| crystal | space group | functional | remark | highest spin moment of any atom [Bohr magnetons] | experimental value |
|---|---|---|---|---|---|
| VNiAs | Pnma | PBE | - | 0.000 | - |
| NiAs-type chromium monoselenide | - | HSE06 | not the ground state | 3.946 | ordered moment = 2.9 μB (powder, for Cr, in the basal plane, neutron diffraction) |